Measurements on LaF3 (P-3c1) find a volume of 13.69 Å³/atom (diffraction). With DFT-PBE, we obtain for cubic lanthanum fluoride in Pm-3m a volume of 26 Å³/atom.
Calculations on orthorhombic ordered Ta0.5Nb0.5VSi2 in Pmmm (at a pressure of 2.5 GPa) with PET-OMat-S (machine-learned potential) yield a volume of 14 Å³/atom.
With DFT-PBE, we obtain for tetragonal NbZrCa2O6 in I4/m a volume of 13 Å³/atom.
Calculations on orthorhombic W2VTiN2 in C2221 ((001) in-plane biaxial strain of -3%) with DFT-PBE yield a volume of 11 Å³/atom.
Calculations on Y2GeMoS8 in I-4m2 with DFT-PBEsol yield a volume of 24 Å³/atom.
With SevenNet-0 (machine-learned potential), we obtain for monoclinic TiSi3O8 in C2 a volume of 18 Å³/atom.
With PET-OMAD-S (machine-learned potential), we obtain for monoclinic TiTa5N3 in Cm a volume of 13 Å³/atom.
As measured, Cu3Sn (Cmcm) has a volume of 14.28 Å³/atom (293 K, diffraction). With PET-OMat-S (machine-learned potential), we obtain for Cu3Sn in P63/mmc a volume of 14 Å³/atom.